- Tl4SiGeS10 [P1]: HSE06 calculated smallest direct gap 1.981 eV
- Mg2Ti2Ir2InAl [P-4m2], ε_biax = +1% in the (001) plane: HSE06 calculated smallest direct gap 1.587 eV, median energy of the optical transitions 3.483 eV, energy relative to the unstrained cell 1.270 meV/atom, mean in-plane stress, positive in tension 1.462 GPa
- Zn2Sn2GeO8 [C2/m]: HSE06 calculated smallest direct gap 3.449 eV
- C7H5NO5 [P-1], -0.8% biaxial strain in the (100) plane: HSE06+D3 calculated smallest direct gap 3.642 eV, energy relative to the unstrained cell 0.176 meV/atom, mean in-plane stress, positive in tension -0.176 GPa
- beta-SnSe, +2% axial strain in the [001] direction: LDA calculated smallest direct gap 0.315 eV; vs measured: unstrained SnSe (orthorhombic (GeS-type, Pnma)): smallest direct gap = 1.07 eV (single crystal, 20 K, photoreflectance)
- delta-K3AlF6, ε_biax = +1% in the (001) plane: PBEsol calculated smallest direct gap 6.355 eV
- MgSc2Se2Te2 [C2]: HSE06 calculated smallest direct gap 2.511 eV, shear modulus (Hill average) 8.16 GPa, Young's modulus (Hill average) 21.64 GPa, Poisson's ratio (Hill average) 0.327, longitudinal speed of sound in a polycrystal 2.916 km/s, transverse speed of sound in a polycrystal 1.480 km/s
- ferroelectric LiNbO3 [R3c]: RS-DDH calculated smallest direct gap 5.192 eV; vs measured: smallest direct gap = 4.3 eV (single crystal, 298 K, direct transition)
- Be2Zn2STe3 [Pmm2]: HSE06 calculated smallest direct gap 2.381 eV, median energy of the optical transitions 6.153 eV
- In2PAs [Pm], ε_biax = +2.4% in the (001) plane: r²SCAN calculated smallest direct gap 0.253 eV
- BaSrLaTaO6 [Cm], +3% uniaxial strain along [001], other dimensions held: mBJ calculated smallest direct gap 4.988 eV
- CdFe2O4 [Imma], on the lattice of MgFe2O4: r²SCAN calculated smallest direct gap 0.581 eV; vs measured: CdFe2O4 (alloy, Fd-3m): smallest direct gap = 2.1 eV (film, 130 nm, optical absorption)
- ScGeIO6 [P312], on the lattice of ScPbIO6: HSE06 calculated smallest direct gap 3.262 eV, median energy of the optical transitions 7.876 eV
- Ag2CdSnSe3Te [Cm]: HSE06 calculated smallest direct gap 0.668 eV, hole mass (harmonic mean over directions) 0.224 m_e
- Bi4Te4SeS [P2/m], -2.25% uniaxial strain along [010], other dimensions held: GW (G0W0 from r2SCAN) calculated smallest direct gap 0.696 eV
- Ba2PbO2S2 [P2_1/m]: DSH calculated smallest direct gap 2.917 eV
- BeHg3TeSe3 [Cm]: HSE06 calculated smallest direct gap 0.540 eV
- Ba3InO4F [I4/mcm]: r2SCANh calculated smallest direct gap 4.662 eV
- Pb4Hg3S6Se [R3m]: HSE06 calculated smallest direct gap 1.198 eV
- SiHBr3 [P6_3], under 2 GPa pressure: HSE06+D3 calculated smallest direct gap 5.897 eV
- C5H5ClIN [P2_1/m], -2.25% axial strain in the [001] direction: r2SCAN+D4 calculated smallest direct gap 2.386 eV
- MgZnBiSbN4 [Pc], ε_biax = +2% in the (001) plane: DSH calculated smallest direct gap 2.379 eV, median energy of the optical transitions 5.534 eV
- Rb2K2AuBr2Cl [P2/m], +1.2% biaxial strain in the (001) plane: revPBE0 calculated smallest direct gap 4.598 eV
- C18H10Cl2O2S2 [P-1]: DD-r2SCANH calculated smallest direct gap 2.925 eV; vs measured: optical gap = 2.08 eV (295 K, optical spectroscopy)
- Mg4Zn3CdSe8 [C2], +4.5% strain along the [001] axis, no transverse cell relaxation: r2SCAN0 calculated smallest direct gap 3.559 eV
- InS [P6_3/mmc], under 4 GPa pressure: LDA calculated smallest direct gap 0.744 eV; vs measured: InS (Pnnm) at ambient pressure: smallest direct gap = 2.44 eV (single crystal, 300 K, optical measurements)
- Cs2PdHg2Cl8 [C2/m], on the lattice of Tl2PdHg2Cl8: DD-r2SCANH calculated smallest direct gap 4.492 eV
- SrCaMg4O6 [C2/m], +1.5% biaxial strain in the (001) plane, other dimensions held: WC calculated smallest direct gap 3.141 eV
- C14H14N4O4 [P-1], ε_biax = +1.5% in the (100) plane: vdW-DF-cx calculated smallest direct gap 1.587 eV
- PbAs2O2F8 [P-1]: PBEsol calculated smallest direct gap 3.104 eV
- Cs3AsF6 [Fm-3m]: MS2 calculated smallest direct gap 4.642 eV
- YTeF [P6_3/mmc], +1.2% axial strain in the [11-20] direction: HSE06 calculated smallest direct gap 1.740 eV, energy relative to the unstrained cell 0.769 meV/atom, uniaxial stress, positive in tension 0.825 GPa